Simulation summary

Crystal, Symmetry, System, Theory, V/N [Å³/atom], observed
BaSrRuO4, "I4mm, #107", biaxially strained by -4.5% in the (001) plane, DFT-PBE, 14.0, -
ordered Si2Ge0.5Sn0.5C, "Pm, #6", -, DFT-PBEsol, 16.1, -
hcp Ag, -, biaxially strained by -3.6% in the (0001) plane, GFN1-xTB (tight binding), 18.4, unstrained Ag (P63/mmc): volume = 17.81 Å³/atom (diffraction)
CoAuSn8, C222, -3% uniaxial strain along [100], DFT-PBE, 24.7, -
wurtzite CdS, "P63mc, #186", -, DFT-PBE, 26.1, volume = 25.12 Å³/atom (diffraction)
TiNb2N3, "C2/m, #12", -, DFT-PBE, 10.4, -
PbGa4, P4/nbm, -, AM05, 21.4, -
AgIn, "P3m1, #156", [0001] axis strained uniaxially by +0.8%, SCAN, 20.8, -
Te3SeO12, P4/m, at 5 GPa, DFT-PBEsol, 12.0, -
BaSrHfNbO6, "F-43m, #216", -, SevenNet-l3i5 (machine-learned potential), 14.3, -
Ca3BiVO7, I4mm, -, DFT-PBE, 14.4, -
Ge2SSe, Pm, +1% biaxial strain in the (001) plane, r2SCAN+rVV10, 22.8, -
CuCsClI, "P4/mmm, #123", -, PET-OMAD-S (machine-learned potential), 37.7, -
CdIn2Se4, "P-42m, #111", [100] axis strained uniaxially by -3.6%, CHGNet 0.3.0 (machine-learned potential), 31.2, -
Cd5HgS5Se, P3m1, at 0.5 GPa, DFT-PBE, 26.5, -
ordered Sn0.5Ge0.5O2, "Pmn21, #31", [100] axis strained uniaxially by +4.5%, rigid-ion Morse (force field), 10.9, -
fluorite-type CoSi2, -, biaxially strained by +1.6% in the (001) plane, DFT-r2SCAN, 12.7, unstrained CoSi2 (Fm-3m): volume = 12.87 Å³/atom (diffraction)
MgSnO3, "R3m, #160", -, rigid-ion Morse (force field), 13.2, -
Co, "Fm-3m, #225", -, DFT-PBE, 10.9, "volume = 11.13 Å³/atom (291 K, diffraction)"
TiMoS4, P2/m, +3% biaxial strain in the (001) plane, PBE+D3(BJ), 18.6, -
ordered In0.5Ga0.5P, "P3m1, #156", biaxially strained by +4.5% in the (0001) plane, vdW-DF, 27.0, -
rutile (TiO2), -, -, MACE-MPA-0 (machine-learned potential), 10.7, volume = 10.41 Å³/atom (diffraction)
Ga7P2As5, "R3m, #160", -, SevenNet-l3i5 (machine-learned potential), 22.8, -
fluorite CaF2, -, -, DFT-PBE, 14.0, "volume = 13.50 Å³/atom (100 K, diffraction)"
TaSi3Ge4, "P-43m, #215", -, PET-OMat-S (machine-learned potential), 23.3, -
MgZn2O3, P3m1, at 4 GPa, DFT-PBEsol, 11.5, -
AsTe, "Fm-3m, #225", biaxially strained by +1% in the (111) plane, PET-OMat-S (machine-learned potential), 26.2, -
AgGaC, "F-43m, #216", -, DFT-PBEsol, 13.6, -
ordered ZnS0.5Se0.5, "P3m1, #156", biaxially strained by +2.25% in the (0001) plane, MACE-MPA-0 (machine-learned potential), 22.7, -
MoNbS4, "P-6m2, #187", biaxially strained by +1.2% in the (0001) plane, PBE+D3(BJ), 18.4, -
Ti5V2C2N5, R3m, -, DFT-PBE, 9.5, -
cubic SrTiO3, -, at 6 GPa, DFT-PBEsol, 11.5, SrTiO3 (Pm-3m) at ambient pressure: volume = 11.91 Å³/atom (diffraction)